PBEsol run on FeTiO3 in No. 161, lattice parameters set to MnTiO3 values finished: density of electronic states g(E) within roughly 0.2 eV on either side of the Fermi level = 0.715 states/eV per atom
PBEsol run on TaRuO4 in No. 14, +3.6% strain along the [001] axis, no transverse cell relaxation finished: net magnetic moment μ = 0.13 μB per atom
HSEsol run on WMoS4, sheet, +0.75% biaxial strain in its plane finished: computed band gap Eg = 2.31 eV
MACE-MPA-0 (machine-learned potential) run on CaZnO2 in Cm (remark: without LO-TO splitting) finished: top zone-centre optical mode = 536 cm⁻¹
RPBE run on Ba6AgIn in No. 187, P = 1 GPa finished: density of electronic states g(E) within roughly 0.2 eV on either side of the Fermi level = 1.273 states/eV per atom
PET-MAD-S 1.6 (machine-learned potential) run on LiCuCl2 in No. 123 (remark: without LO-TO splitting) finished: top zone-centre optical mode = 227 cm⁻¹
PBEsol run on Sc4GaN5 in No. 166, lattice parameters set to Sc4InN5 values finished: ⟨dNN⟩ = 2.246 Å, ⟨d⟩ from the Ga site to its 6 NNs = 2.206 Å
PBE run on wolframite-type ScTaO4 in No. 13, uniaxial strain ∥ [100]: -1.5% finished: first-shell Sc bond distance (max.) = 2.185 Å, average transverse strain = 0.580 %
PET-OMat-S (machine-learned potential) run on ScAuZn in No. 63 finished: compression modulus = 96 GPa
PBE+D3(BJ) run on wurtzite AlSb in P63mc finished: shear modulus (VRH average) = 28.37 GPa, Young's modulus (Voigt–Reuss–Hill average) = 72.51 GPa, C11 = 96.46 GPa, C12 = 38.10 GPa, C13 = 27.00 GPa; vs measured: AlSb (F-43m): shear modulus 31.9 GPa, Young's modulus 83 GPa (polycrystal, 298 K)
PBEsol run on Fe in No. 225, ferromagnetic (001) planes stacked antiferromagnetically finished: density of electronic states g(E) within roughly 0.4 eV on either side of the Fermi level = 1.317 states/eV per atom, energy relative to the ferromagnetically initialized state = -33.89 meV per Fe atom
PBE run on BaMgOTe in No. 160 finished: computed Eg^dir = 1.148 eV